Mg10GdY [C2/m]
functional: DFT-LDA
density of states N(E) averaged over approximately EF ± 0.4 eV: 0.973 states/eV per atom
DOS spin polarization near EF: -34.53 %
maximum local spin moment: 7.093 μ_B

InGa4AlSb6 [No. 156], uniaxially strained by -1.5% along [11-20]
functional: GGA-PBEsol
remark: without LO-TO splitting
highest phonon wavenumber at q = 0 (without LO–TO splitting): 319 cm^-1

LiVTe2 [No. 194], biaxial ε∥ = -1%, (0001) plane
functional: BEEF-vdW
strain energy: 1.566 meV atom⁻¹
average in-plane stress (tensile positive): -1.117 GPa

ordered ScTe0.5S0.5 [No. 160], (11-20) in-plane biaxial strain of +2%, no out-of-plane cell relaxation
functional: GGA-PBEsol
average Fermi velocity: 2.819 10⁵ m/s
strain energy: 10.76 meV atom⁻¹
average in-plane stress (tensile positive): 4.047 GPa

LiZn2GaO4 [No. 121], fixed LiZn2AlO4 cell
functional: TM
calculated bandgap energy: 1.83 eV

Ca2HfZrSbP3 [Pm], at 4 GPa
functional: r2SCAN meta-GGA
density of states N(E) averaged over approximately EF ± 0.2 eV: 0.147 states/eV per atom

LaCo2SnSi [No. 107]
functional: DFT-LDA
density of states N(E) averaged over approximately EF ± 0.2 eV: 0.833 states/eV per atom

lithium monosilicide [No. 156]
functional: r²SCAN+D4
atomic volume: 17.5 A^3/atom
measured: LiSi (I41/a): volume 15.70 Å³/atom (293 K, diffraction)

LiBa4CuC2O10 [I-42m], +1.5% uniaxial strain along [100]
functional: r2SCAN meta-GGA
atomic volume: 14.2 A^3/atom

La2Rh3Ni [R-3m]
functional: PBEsol+SOC
calculated bandgap energy: 0.00 eV

V3Ru [No. 71]
functional: r2SCAN meta-GGA
density of states N(E) averaged over approximately EF ± 0.2 eV: 0.620 states/eV per atom
average Fermi velocity: 4.496 10⁵ m/s

VW [No. 67]
functional: LAK
calculated bandgap energy: 0.00 eV